First-principles data

When KBa$_2$Ta$_3$O$_9$ (potassium barium tantalum oxide) [#164] is calculated with GGA-PBEsol, the V/N is 13.3 Å³/atom.
When the Pd-Au-Ag-In compound PdAu$_6$AgIn$_2$ [#156] (P = 4 GPa) is calculated with SevenNet-l3i5 (machine-learned potential), the V/N is 20.0 Å³/atom.
When columbite TiO$_2$ is calculated with rigid-ion Morse (force field), the V/N is 10.4 Å³/atom. When TiO2 (P42/mnm) is measured, the volume is 10.41 Å³/atom (diffraction).
When GaBN2 [Pmm2] is calculated with rev-vdW-DF2, the V/N is 11.4 Å³/atom.
We ran SevenNet-0 (machine-learned potential) on Fe2PtMn9 [P4/mmm] (+3% uniaxial strain along [100]) and found that its V/N is 11.3 Å³/atom.
When ordered Ta$_{0.5}$Nb$_{0.5}$MoP$_2$ [#44] ((100) biaxial strain, ε = +0.8%) is calculated with PET-OMat-S (machine-learned potential), the V/N is 15.4 Å³/atom.
We ran GGA-PBEsol on rock-salt CaTe [Fm-3m] and found that its V/N is 31.2 Å³/atom. When CaTe (Fm-3m) is measured, the volume is 31.93 Å³/atom (diffraction).
When alpha-PbF$_2$ ((001) biaxial strain, ε = +3.6%) is calculated with vdW-DF-cx, the V/N is 16.7 Å³/atom. In experiments on unstrained PbF2 (Pnma), the volume is 16.01 Å³/atom (diffraction).